DFT results

Task: estimate the GLLB-SC result for Ba₂ZrTiO₆ (space group P4mm) (+1% [100] uniaxial strain).
Answer: computed band gap 4.85 eV
When unstrained Ba2ZrTiO6 (alloy, Pm-3m) is measured, the band gap is 3.3 eV (diffuse reflectance).

Task: estimate the SCAN result for WO₂F₂ (space group Pmc2₁).
Answer: computed band gap 2.42 eV

Q: What does HSE06@PBE give for GeBi₄Te₇ (space group P3̄m1) (under 2 GPa) (remark: doubtful: the step to a band edge, which was taken from another method's bands, may not hold here)?
A: The computed band gap is 0.55 eV.
When GeBi4Te7 (P-3m1) at ambient pressure is measured, the band gap is 0.22 eV (0 K).

Task: estimate the PBE+D3 result for Al4Sb3P (space group P-43m).
Answer: computed band gap 0.84 eV

Task: estimate the DFT-PBE result for Hf₂ZrSiO₈ (space group Cm).
Answer: computed band gap 3.61 eV

Q: What does DFT-PBEsol give for Ag3Hg (space group Pm-3m)?
A: The computed band gap is 0.00 eV.

Task: estimate the DFT-PBE result for Pb₃Ge₃WO₁₂ (space group R3) (ε_biax = -1% in the (0001) plane).
Answer: computed band gap 3.61 eV

Q: What does DFT-PBEsol give for KRu₄O₈ (space group I4/m) (+0.5% [001] uniaxial strain)?
A: The computed band gap is 0.00 eV.

Q: What does HSE06@PBE give for PF₅ (space group P6₃/mmc) (lattice parameters set to AsF₅ values)?
A: The computed band gap is 9.98 eV.

Q: What does HSE06@PBE give for Ba₆GeN₂Te (space group P6̄m2) (ε_biax = +1% in the (0001) plane) (remark: doubtful: the k-points may have missed a band edge, or a crossing of bands)?
A: The computed band gap is 0.73 eV.

Task: estimate the DFT-r2SCAN result for MgSnO₃ (space group R32) (lattice parameters set to CdSnO₃ values).
Answer: computed band gap 2.03 eV
Measurements on MgSnO3 (phase not stated) find an optical gap of 3.38 eV (film, direct allowed, spray-deposited from 1:1 Mg:Sn solution, annealed at 500 C, Tauc plot).

Task: estimate the DFT-PBE result for YLuO3 (space group P3m1) (-3% biaxial strain in the (0001) plane).
Answer: computed band gap 4.18 eV

Task: estimate the DFT-PBEsol result for Mg₃CTe (space group Pm3̄m) (ε_biax = +1.2% in the (001) plane).
Answer: computed band gap 0.65 eV

Task: estimate the MS2 result for ZrTi₂NbSi₈ (space group Pm).
Answer: computed band gap 0.00 eV

Q: What does PBE0@PBE give for KTaS₃ (space group R3c)?
A: The computed band gap is 2.12 eV.

Q: What does HSEsol give for a 2D form of SnGeSe₄?
A: The computed band gap is 0.86 eV.

Q: What does DFT-HSE06 give for In₂NAs (space group P4̄m2)?
A: The computed band gap is 0.00 eV.

Task: estimate the DFT-PBE result for TiNb₇ (space group P2/m).
Answer: computed band gap 0.00 eV
Measurements on Nb0.875Ti0.125 (alloy, Im-3m) find a band gap of 0 eV (a metal, no gap).

Task: estimate the GW (G0W0 from PBE) result for MgZnO₂ (space group P4/mmm) (ε_biax = -0.75% in the (001) plane).
Answer: computed band gap 3.47 eV
In experiments on Mg0.5Zn0.5O (alloy), the band gap is 4.5 eV (film, metastable solid solution).

Q: What does DFT-PBEsol give for InAl₂P₃ (space group P3m1)?
A: The computed band gap is 1.21 eV.

Q: What does GW (G0W0 from PBE) give for tetragonal BaTiO₃ (space group P4mm)?
A: The computed band gap is 3.35 eV.
As measured, it has a band gap of 3.3 eV (n-type).

Task: estimate the DFT-HSE06 result for In2GaN3 (space group P3m1).
Answer: computed band gap 0.88 eV

Q: What does DFT (LDA) give for a sheet of ZrTiSb2Br2 (on the lattice of ZrTiAs2Br2)?
A: The computed band gap is 0.00 eV.

Task: estimate the DFT-PBE result for GeSiO₄ (space group Cmmm) ((100) biaxial strain, ε_∥ = +1%, ε_⊥ = 0).
Answer: computed band gap 2.39 eV